First-principles data

At the HSE06 level, Zn2AuInTe4 (I-4, no. 82) shows a computed band gap of 1.00 eV.
According to DD-RSH-CAM, sodium vanadium trioxide (Cc, no. 9) has a computed band gap of 4.16 eV. In experiments on NaVO3 (C2/c), the band gap is 3.1 eV (powder, 295 K, diffuse reflectance).